trigonal InSc2N3 (P-3m1), ε_biax = +1.6% in the (0001) plane by LDA => computed smallest valence-to-conduction band gap at the same k-point 2.117 eV
β-quartz silicon(IV) oxide by B3LYP => computed smallest valence-to-conduction band gap at the same k-point 7.760 eV; vs observed: SiO2 (P42/mnm): optical gap 8.75 eV (single crystal, 290 K, optical absorption threshold)
rhombohedral Ga5ScN6 (R3) by HSE06 => computed smallest valence-to-conduction band gap at the same k-point 3.428 eV
trigonal YAl2N3 (P-3m1) by HSE03 => computed smallest valence-to-conduction band gap at the same k-point 2.323 eV
trigonal LaYSc2O6 (P3m1) by WC => computed smallest valence-to-conduction band gap at the same k-point 3.401 eV
trigonal ordered MoSe0.25Te1.75 (P3m1) by PBEsol => computed smallest valence-to-conduction band gap at the same k-point 0.621 eV
monoclinic lutetium orthotantalate (Pc) by HSE06@PBE => computed smallest valence-to-conduction band gap at the same k-point 5.667 eV
tungsten(IV) selenide, atomically thin sheet by PBE0@PBE => computed smallest valence-to-conduction band gap at the same k-point 2.676 eV
monoclinic H4MgZnO4 (C2/m), at the lattice parameters of H4MgCdO4 by LDA+U => computed smallest valence-to-conduction band gap at the same k-point 3.421 eV
Hf2ZrS2Se4, sheet, +1.5% uniaxial strain in its plane, at right angles to a shortest lattice vector by LDA => computed smallest valence-to-conduction band gap at the same k-point 1.258 eV
trigonal ZrSiC2 (P3m1), under 6 GPa pressure by HSE06@PBE (remark: doubtful: the step to a band edge, which was taken from another method's bands, may not hold here) => computed smallest valence-to-conduction band gap at the same k-point 0.825 eV
monoclinic InAuP2O6 (C2), at the lattice parameters of InAgP2O6 by PBE0@PBE => computed smallest valence-to-conduction band gap at the same k-point 2.708 eV
W2Mo2S3Se5 (Pm), +2.4% biaxial strain in the (001) plane by SCAN => computed smallest valence-to-conduction band gap at the same k-point 1.268 eV
orthorhombic ordered Mg0.5Zn0.5Cl2 (Cmmm) by HSE06@PBE => computed smallest valence-to-conduction band gap at the same k-point 4.707 eV
hexagonal zinc telluride (P6_422) by GW (G₀W₀@PBE) => computed smallest valence-to-conduction band gap at the same k-point 0.659 eV; vs observed: ZnTe (cubic, F-43m): band gap 2.25 eV (300 K)
trigonal elemental selenium (P3_121), ε_biax = -1% in the (0001) plane by HSE06 => computed smallest valence-to-conduction band gap at the same k-point 1.054 eV; vs observed: unstrained Se (P3221): smallest direct gap 1.95 eV (at an unstated temperature)